formula	symmetry	system	measured	method	remark	computed E$_{gap}$ [eV]
cobalt dibromide	P-3m1	-	CoBr2 (P-3m1): band gap = 3.0 eV (film, 1 layer, scanning tunnelling spectroscopy)	rev-vdW-DF2	-	0.18
MnKCs$_{2}$F$_{6}$	Fm-3m	-	-	revTPSS	-	0.92
chalcopyrite copper aluminum sulfide	-	-	band gap = 3.5 eV (chalcopyrite, 298 K)	B3LYP	-	3.36
erbium ferrite	Pnma	-	ErFeO3 (Pnma): band gap = 2.1 eV (nanostructure)	DFT (r2SCAN)	4f levels left out	1.64
Cr3Si-type V$_{3}$Ge	-	-	band gap = 0 eV (a metal, no gap)	r2SCAN+D4	-	0.00
wurtzite zinc(II) oxide	P6$_{3}$mc	-	band gap = 3.3 eV (298 K)	hybrid DFT (HSE06)	-	2.49
Cs2SO4	Pnma	-	-	HSEsol	-	7.07
kosmochlor (CrNaSi$_{2}$O$_{6}$)	-	-	-	hybrid DFT (HSE06)	-	4.82
Tl$_{2}$TeI$_{6}$	P2$_{1}$/c	-	optical gap = 1.47 eV (optical)	B3LYP	it relaxed far from the starting structure	2.90
marcasite ruthenium diphosphide	-	structure from r2SCAN relaxation	optical gap = 0.8 eV (single crystal, 298 K, contains 0.85 wt% Sn from flux, optical absorption edge)	G₀W₀@HSE06	-	1.12
NaCl-type barium monoxide	-	structure from r2SCAN relaxation	band gap = 3.9 eV	HISS	-	3.89
dysprosium sesquisulfide	Pnma	structure from r2SCAN relaxation	band gap = 1.77 eV (orthorhombic)	G₀W₀@r2SCAN	4f levels left out	1.91